compound  symmetry  system  measured  method  remark  volume [Å³ per atom]
Mn2Pd3Au3  Pmmm  -  -  MACE-MPA-0 (machine-learned potential)  -  16
ordered In$_{0.4}$Ga$_{0.6}$P  Cm, monoclinic  +1.2% uniaxial strain along [010]  -  DFT-HSE06  -  22
La$_{2}$PbI$_{2}$  R$\bar{3}$m, rhombohedral  -  -  r2SCAN+D3(BJ)  -  41
Ti$_{2}$Ta$_{2}$W$_{2}$C$_{3}$  C2/m, monoclinic  -  -  DFT-r2SCAN  -  13
MgLa2SiO6  R-3  -  -  SevenNet-0 (machine-learned potential)  -  11
Hg$_{5}$MgS$_{3}$Se$_{3}$  P3m1, trigonal  -  -  DFT-r2SCAN  -  27
Hf$_{2}$Sn  I4/mmm, tetragonal  +3% biaxial strain in the (001) plane  -  r2SCAN+SOC  -  22
Ta$_{2}$TiMoSi$_{4}$  Pmm2, orthorhombic  -  -  DFT-r2SCAN  -  15
HgTaNi2  P4/mmm  -  -  HSEsol  -  14
MnPd  P4/mmm, tetragonal  at 6 GPa  MnPd (P4/mmm) at ambient pressure: volume 14.84 Å³/atom (diffraction)  DFT-HSE06  not the ground state  15
Nb$_{4}$N$_{5}$  I4/m, tetragonal  -  volume 11.28 Å³/atom (diffraction)  DFT-r2SCAN  -  11
B20 PtAl  -  -0.8% uniaxial strain along [001]  -  PBEsol+SOC  -  14
Rb$_{2}$NaNbO$_{4}$  I$\bar{4}$2m, tetragonal  -  -  DFT-PBEsol  -  21
α-mercury(I) molybdate  -  -  -  DFT-r2SCAN  -  17
nickel monogermanide (NiGe)  C2/m, monoclinic  +0.5% biaxial strain in the (001) plane  unstrained NiGe (Pnma): volume 13.40 Å³/atom (diffraction)  DFT-HSE06  -  13
Cu$_{4}$CdHgSn$_{2}$Te$_{8}$  Amm2, orthorhombic  at 4 GPa  -  DFT-r2SCAN  -  28
CoCuSn$_{3}$  P6$_{3}$mc, hexagonal  -  -  MACE-MPA-0 (machine-learned potential)  -  20
Ga$_{3}$PBi$_{2}$  P4/mmm, tetragonal  -  -  DFT-PBEsol  -  22
PdPt$_{4}$Ni$_{3}$  I4/mmm, tetragonal  -  -  EAM (force field)  -  13
V$_{2}$Se  P4/nmm, tetragonal  +0.8% uniaxial strain along [001]  -  r2SCAN+D3(BJ)  -  16
tantalum digermanide (TaGe$_{2}$)  C2/m, monoclinic  -  TaGe2 (P6222): volume 15.79 Å³/atom (diffraction)  DFT-PBEsol  -  17
Zn$_{3}$STe$_{2}$  C222, orthorhombic  -2.25% biaxial strain in the (001) plane  -  DFT-HSE06  -  23
BaIn  Cmcm, orthorhombic  -  -  DFT-PBEsol  -  38
HfSc$_{2}$Pt$_{2}$Ag$_{3}$  Amm2, orthorhombic  at 10 GPa  -  DFT-r2SCAN  -  18
CsAgS$_{3}$  C2/c, monoclinic  -1% biaxial strain in the (001) plane  -  DFT-PBEsol  -  27
C$_{6}$H$_{3}$F$_{3}$  C2/c, monoclinic  -  volume 11.65 Å³/atom (233 K, diffraction)  rVV10  -  11
La$_{2}$Ta$_{2}$C$_{3}$  C2/m, monoclinic  -  -  optPBE-vdW  -  18
Mn$_{4}$FePtNi$_{4}$  P4/m, tetragonal  -  -  r2SCAN+rVV10  -  13
IrCuAl$_{6}$  P$\bar{6}$m2, hexagonal  -  -  DFT-PBEsol  -  15
TiNi$_{6}$Bi  P4/mmm, tetragonal  -  -  SG4  -  12
Sr3SnS  Pm-3m  -  -  PET-OMat-S (machine-learned potential)  -  36
CdPbAsSb  I2$_{1}$2$_{1}$2$_{1}$, orthorhombic  -  -  DFT-PBEsol  -  33